DD-RSH-CAM predicts that gadolinium vanadate (I4₁/amd) (ε_biax = +1.5% in the (100) plane) has a theoretical bandgap energy of 5.77 eV.
MS-B86bl gives Hf₄MnCu (P4/mmm) (ε_[100] = +1%, uniaxial) a magnetic moment of 0.00 μB per atom.
r²SCAN+D4 gives C₁₃H₁₂N₂O₂ (P1̄) (ε_biax = +1.6% in the (001) plane) a hole effective mass m_h* harmonically averaged over directions of 4.601 m_0, a strain energy E_s of 0.124 meV/atom and a mean in-plane stress σ_∥ (positive = tensile) of 0.115 GPa.
GFN1-xTB (tight binding) predicts that Pd₆Cu (R3̄) has a C44 of 13.29 GPa, a Hill-averaged Poisson ratio of 0.446, a polycrystalline longitudinal elastic wave velocity v_l of 3.836 km/s, a v_t (polycrystal) of 1.202 km/s and a Debye temperature derived from elastic moduli of 163.6 K.
SCAN predicts that Zr3Pd3Al2Ga (Amm2) (Amm2 order with 50% unlike pairs) (remark: doubtful: it includes the strain energy of another functional's geometry) has an energy measured from that of the Amm2 ordering with an unlike-pair fraction of 33% of 0.376 meV/atom.
r²SCAN predicts that Cu₂FeAlO₄ (P3̄m1) (remark: doubtful: it includes the strain energy of another functional's geometry) has a formation energy per atom of -1.67 eV atom⁻¹.
LDA predicts that CsInVCl6 (P312) (spins up-up-down-down) has a magnetic moment of 0.00 μB per atom.
r²SCAN gives HfSTe (P2/m) (remark: doubtful: it includes the strain energy of another functional's geometry) an energy per atom referenced to the R3̄m structure of -1.25 meV/atom.
rev-vdW-DF2 gives MoPt₂Se₆ (C2/m) a formation energy per atom of -0.29 eV atom⁻¹.
PBEsol gives LaRu₂Zn₂C (P4/mmm) a B_0 of 164 GPa.
rVV10 predicts that C4H6N4O3Se2 (P-1) (at 1 GPa) has a volume per atom of 10.7 Å3/atom.
r²SCAN+SOC gives Y₃PdIn₅ (P6̄2m) (+1.5% strain along the [11̄00] axis, no transverse cell relaxation) a density of states within about 0.2 eV of the Fermi energy of 0.300 states/eV per atom, a strain energy E_s of 2.126 meV/atom and a uniaxial normal stress (compression negative) of 1.842 GPa.
MACE-MPA-0 (machine-learned potential) gives Ca2HfNbSe6 (P4/mmm) a formation energy per atom of -1.08 eV atom⁻¹.
PET-OMAD-S (machine-learned potential) predicts that Pd₂AuAl (P4/mmm) has a lowest ω_opt(Γ) (< 0 if imaginary) of 92.88 cm^-1.
PBEsol+U gives MgV₂O₅ (Cmcm) a magnetic moment of 0.25 μB per atom.
MACE-MPA-0 (machine-learned potential) gives MgSn (Pm3̄m) a volume per atom of 24.4 Å3/atom.
HSE06 gives FePd₈Cu₂ (C2/m) (ε_biax = -1% in the (001) plane) a magnetic moment of 0.53 μB per atom.
LAK predicts that InAl3N2P2 (P3m1) has a volume per atom of 16.8 Å3/atom.
MACE-MPA-0 (machine-learned potential) gives hexagonal lithium peroxide (ε_[11̄00] = -0.75%, uniaxial) a volume per atom of 8.6 Å3/atom. In experiments on unstrained LiO (P63/mmc), the volume is 8.37 Å³/atom (diffraction).
vdW-DF2 predicts that TiSiC₂ (P4̄m2) has a lowest ω_opt(Γ) (< 0 if imaginary) of 273.2 cm^-1.
MACE-MPA-0 (machine-learned potential) predicts that Hf₂Zr₂C₃O (R3̄m) has a lowest ω_opt(Γ) (< 0 if imaginary) of 94.30 cm^-1.
HSE06+BSE gives CH3N3O2S (P-1) (+1% uniaxial strain along [001]) an E_b (lowest direct exciton) of 3.978 eV and a spectral position of the lowest-energy bright exciton of 4.331 eV.
r²SCAN-L gives B2 NiTi (Pm3̄m) a density of states within about 0.2 eV of the Fermi energy of 1.380 states/eV per atom and a ⟨v_F⟩ of 3.363 10⁵ m/s.
PBEsol gives FeN₃O₃Br (P6₃mc) (remark: doubtful) a hole effective mass m_h* harmonically averaged over directions of 4.860 m_0.